Within r2SCAN+rVV10, Tl2PaU2Se6 (space group C2/m, No. 12) is found to have a hull distance of 45 meV/atom, an E_coh per atom of 4.91 eV/atom, a mass density of 7.47 g/cm3 and a formation energy with SOC of -1.249 eV/atom.

Within r2SCAN+rVV10, Fr5KH6 (space group C2/m, No. 12) is found to have an energy separation between the two highest valence bands of 0.26 eV.

HfTa3Co2 (space group Fmm2, No. 42) was studied in r²SCAN, where its σ_abs/V for a small spherical nanoparticle in water at λ = 400–700 nm equals 12 μm²/μm³ and its σ_abs/V for a small spherical nanoparticle in water at λ = 700–1350 nm equals 3.7 μm²/μm³.

Within r²SCAN, Ce(AsO4)Cl (space group C2/m) is found to have a density of states effective mass for electrons of 38 m₀, an effective DOS Nc (T = 300 K) of 5.9e+21 per cm³, an E_CB2 − E_CB1 of 0.00 eV, a mh* of 2.0 m₀, a hole DOS effective mass of 9.2 m₀ and an effective density of states for holes at T = 300 K of 7e+20 per cm³.

BaS3 (space group P-421m, No. 113) was studied in r2SCAN+rVV10, where its volume per atom equals 24.6 Å³ per atom. Experiment gives BaS3 (P21212) a volume of 24.16 Å³/atom (diffraction).

CaHfNi10 (space group Pmmm, No. 47) was studied in r²SCAN, where its Js equals 0.30 T and its Fermi-level spin polarization equals -51 %.

Within r2SCAN+rVV10, La6SbS5 (space group C2/m, No. 12) is found to have a volume per atom of 26.8 Å³ per atom.

Na2MnThSe4 (space group P2/m, No. 10) was studied in r2SCAN+rVV10, where its mh* along b equals 0.64 m₀, its mh* along [101] equals 0.83 m₀ and its mh* at 3° from [10−1] equals 24 m₀.

Within HSE, K2ZnMnCl6 (space group R-3, No. 148) is found to have a computed direct band gap of 3.80 eV.

Within r²SCAN, Y4Pt3Ag (space group Pm, No. 6) is found to have an Ag-site Vzz of -9.07 ×10²¹ V/m² and an EFG asymmetry (Ag) of 0.72.

InGaCrF6 (space group C2, No. 5) was studied in r2SCAN+U, where its stiffness matrix element C46 equals -3.0 GPa.

Within r²SCAN, FePt9Al2 (space group P4/mmm, No. 123) is found to have a volume dependence of the magnetic moment, ∂ln m/∂ln V of 0.26 and a B of 249 GPa.